First-principles data

Formula, Symmetry, Case, measured, Method, Remark, Theoretical smallest direct gap [eV]
CaSnSe₂, R3̄m, keeping the SrSnSe₂ lattice, -, r2SCAN0, -, 2.329
monoclinic Cu₂SiS₃, -, -, band gap 2.56 eV (powder), LDA, -, 1.277
MgZnO₂, Pmmn, "(100) biaxial strain, ε = -1.5%", "MgZnO2 (alloy, P63mc): band gap 4.5 eV (film)", B1WC, -, 4.708
KLi₂Sb, R3m, -, -, HSE06, -, 0.988
ScCuS₂, P4̄2₁m, -, ScCuS2 (P3m1): smallest direct gap 2.3 eV (optical absorption), HSE06, -, 1.804
AlBr₂I, Cmcm, -, -, HSE06, -, 2.548
bismuth sulfochloride (BiSCl), P3m1, -, "BiSCl (SbSI type, Pnma): band gap 1.89 eV", LDA, -, 1.497
Ba₃OS₂, P3̄m1, +2.4% axial strain along [11̄00] at fixed cross-section, -, B1WC, -, 3.219
In₂Al₂SbAs₃, Cm, -, -, Hartree-Fock, -, 6.310
TiSiC₂, P3m1, under 12 GPa pressure, -, DSH, -, 1.866
Ag₂Zn₂TeO₆, C2/m, under 16 GPa pressure, -, PBEsol+U, doubtful: the gap is so narrow that the bands may be crossed or inverted, 0.434
GeSi₃, P2/m, "(010) biaxial strain, ε = -1.5%", -, M11-L, -, 0.653